Simulation summary

We ran PBE+D3(BJ) on Cs₂AgGaCl₆ (P-3m1) and found that its calculated minimum direct energy gap is 2.344 eV.

When an InGaN₂(110) slab (I-42d) (thickness t = 6.8 Å) is calculated with r2SCAN (remark: doubtful: it includes the strain energy of another functional's geometry), the surface energy γ is 1.7 J/m².

We ran PBEsol on a neutral Si interstitial in Si3GeSn2 (Imm2) (30-atom cell, from the pure elements) (remark: doubtful: it includes the strain energy of another functional's geometry) and found that its ΔEf is 1.9 eV.

When InGaAsSb (R3m) is calculated with PET-OMat-S (machine-learned potential), the mean atomic volume is 30 A^3/atom.

We ran B3LYP on KRbH₂ (P4/mmm) and found that its calculated band gap is 4.4 eV.

We ran r2SCAN on the (100) face of rutile (TiO₂) (thickness t = 11.5 Å) and found that its IP is 8.0 eV. As measured, TiO2 (P42/mnm) has an ionisation energy of 8.2 eV ((110) face).

We ran PET-OMAD-S (machine-learned potential) on Pd₂Pt₂Cd₈Mg₃Zn (Fmm2) and found that its mean atomic volume is 17 A^3/atom.

When a (110) film of SnO2 (about 7 Å thick, with Hf for the outermost Sn) is calculated with PBE, the calculated minimum direct energy gap is 1.666 eV.

We ran PBEsol on neutral Vac_Zn (site 1 of 3) in MgZn₅Se₆ (Pmm2) (24 atoms/cell) (remark: doubtful) and found that its M_tot per cell is 0.447 Bohr magnetons and its largest local magnetic moment (spin contribution) is 0.094 Bohr magnetons.

We ran PET-OMat-S (machine-learned potential) on Hf_Zr in Zr₄Co₇Ge₆ (Im-3m) (1 out of 8) and found that its energy of substitution is 0.1 eV.

We ran WC on GeSi3 (R3m) and found that its calculated band gap is 0.4 eV.

We ran PBEsol on a two-dimensional structure of SbVTe₂Se₂ and found that its magnetic moment is 0.2 μB/atom.

When an In₃PAsSb(11-20) slab (P3m1) (thickness t = 6.5 Å) is calculated with PBEsol, the IP is 4.9 eV.

We ran MACE-MPA-0 (machine-learned potential) on a CoNiGeSi(010) slab (P2₁/m) (thickness t = 4.9 Å) and found that its surface energy γ is 1.7 J/m².

We ran HSE06@PBE on the (010) surface of Ga3P2As (Imm2) (5.8 Å film) and found that its IP is 5.5 eV.

When a RbF(001) slab (Fm-3m) (thickness t = 13.7 Å) is calculated with SevenNet-0 (machine-learned potential), the surface energy γ is 0.1 J/m².

When a NbVN₂(11-20) slab (P3m1) (thickness t = 4.6 Å) is calculated with WC, the average DOS within approximately ±0.2 eV of the Fermi level is 0.484 states/eV per atom.

We ran PBEsol on Sn_Sb in InAlPSb (R3m) (1 out of 7) and found that its energy of substitution is 0.5 eV.

When ScYO₃ (R32) is calculated with PBEsol, the calculated band gap is 4.4 eV. Experimentally, ScYO3 (amorphous) has a band gap of 6.0 eV (film).

When PtPdTe₄ (P2₁/c) is calculated with PBEsol, the incompressibility is 98 GPa.

We ran r²SCAN+D3(BJ) on B₁₂AsP (R3m) and found that its calculated largest gap near EF is 2.764 eV and its calculated HOMO-LUMO gap is 2.764 eV.

We ran HSE06 on ScGaAl₂O₆ (R3) and found that its calculated band gap is 6.6 eV.

We ran PBE on IrPt (Pmmn) and found that its average DOS within approximately ±0.4 eV of the Fermi level is 1.162 states/eV per atom.

We ran LDA on a CdHgTe₂(11-20) slab (P3m1) (thickness t = 6.9 Å) and found that its EA is 4.1 eV.